DFT results

vanadium aluminum carbide, (11-20) surface slab, thickness: approx. 7 Å, indexing: ordered cell / DFT-PBEsol / computed E_g 0.00 eV
trigonal YbAl₂Si₂ [P-3m1, No. 164], (11-20) face, film 8.3 angstroms in thickness / DFT-HSE06 (remark: doubtful) / computed E_g 0.40 eV
monoclinic ScSb₅Se₆Te₃ [Cm, No. 8], two-dimensional (2D) nanosheet, thickness 1 layer / rVV10 / computed E_g 0.88 eV
tetragonal AuAg₂S₂ [I4/mmm, No. 139], (101) face, film 3.6 angstroms in thickness / DFT-HSE06 / computed E_g 0.00 eV
rhombohedral potassium trifluorostannate(II) [R-3, No. 148] / HISS / computed E_g 5.35 eV
orthorhombic Y₂Se₂Te [Immm, No. 71], (100) face, film 8.4 angstroms in thickness / DFT-HSE06 / computed E_g 1.88 eV
orthorhombic WNiSi [Pnma, No. 62], (001) face, film 13.9 angstroms in thickness / DFT-HSE06 / computed E_g 0.00 eV
ScBN2 [P3m1] / DFT-r2SCAN / computed E_g 2.47 eV
monoclinic NiV₂S₄ [C2/m, No. 12], (001) face, film 10.4 angstroms in thickness / HSEsol / computed E_g 0.00 eV
orthorhombic ordered CsRbTe₀.₅Se₀.₅ [Imma, No. 74] / evGW0@r2SCAN / computed E_g 3.22 eV
monoclinic WMo₂SSe₅ [Cm, No. 8], two-dimensional (2D) nanosheet, thickness 1 layer / rev-vdW-DF2 / computed E_g 1.55 eV
Pb5Se2Te3 [R-3m], (11-20) surface, 8.9 Å film / MS1 / computed E_g 1.07 eV
orthorhombic ScBiO₄ [Cmmm, No. 65] / DD-r2SCANH+SOC / computed E_g 2.53 eV
hexagonal HfPtGe [P-62m, No. 189], (10-10) face, film 5.8 angstroms in thickness / DFT-PBEsol / computed E_g 0.00 eV
FePt₂Ni, (100) surface slab, ca. 9 Å thick, outermost iron exchanged for manganese / DFT-r2SCAN / computed E_g 0.00 eV
α-rubidium telluride, (001) face, film 10.9 angstroms in thickness / HSE12s+SOC / computed E_g 2.07 eV [experimental value: bulk Rb2Te (phase not stated): band gap 3.3 eV]
Ti₅In, (010) surface slab, ca. 12 Å thick, outermost titanium exchanged for niobium / DFT-HSE06 / computed E_g 0.00 eV
BaCaAg2Zn2 [P-3m1], (11-20) surface, 9.3 Å film / HSEsol+SOC / computed E_g 0.00 eV
tetragonal W₂Pd [P4/nmm, No. 129] / DFT-HSE06 / computed E_g 0.00 eV
InGaAl2P2Sb2 [Cm] / HSE06@PBE / computed E_g 0.62 eV
rhombohedral Pb₃CdS₂Se₂ [R-3m, No. 166], (10-10) face, film 6.0 angstroms in thickness / DFT-r2SCAN / computed E_g 0.61 eV
tetragonal ZrNiSi [P4/nmm, No. 129], (001) face, film 19.0 angstroms in thickness / DFT-r2SCAN / computed E_g 0.00 eV
LuBiO3 [Pnma], (100) surface, 9.1 Å film / HISS+SOC / computed E_g 3.41 eV
tetragonal Ti₃Ru₂Cu [P4/mmm, No. 123], (110) face, film 8.6 angstroms in thickness / vdW-DF3-opt2 / computed E_g 0.00 eV
ScCuSSe [C2/m], (001) surface, 11.7 Å film / DFT-PBEsol / computed E_g 0.95 eV
rhombohedral iridium [R-3m, No. 166] / WC / computed E_g 0.00 eV [experimental value: Ir (Fm-3m): band gap 0 eV (a metal, no gap)]
cubic Nb₄GeSe₈ [F-43m, No. 216], (001) face, film 5.2 angstroms in thickness / HSE12 / computed E_g 0.40 eV
tetragonal CaY₂Ru [P4/mmm, No. 123], (110) face, film 4.8 angstroms in thickness / DFT-HSE06 / computed E_g 0.00 eV
rhombohedral MgIr₂Zn₆ [R-3m, No. 166] / r2SCAN+SOC / computed E_g 0.00 eV
orthorhombic LaAuInGa₂ [Imm2, No. 44], (100) face, film 6.5 angstroms in thickness / DFT (LDA) / computed E_g 0.00 eV
rhombohedral ordered Ba₁.₅Sr₁.₅SnO [R-3m, No. 166] / AM05 / computed E_g 0.00 eV
monoclinic HfZrTiNi₄As₂P₂ [Pm, No. 6] / WC / computed E_g 0.00 eV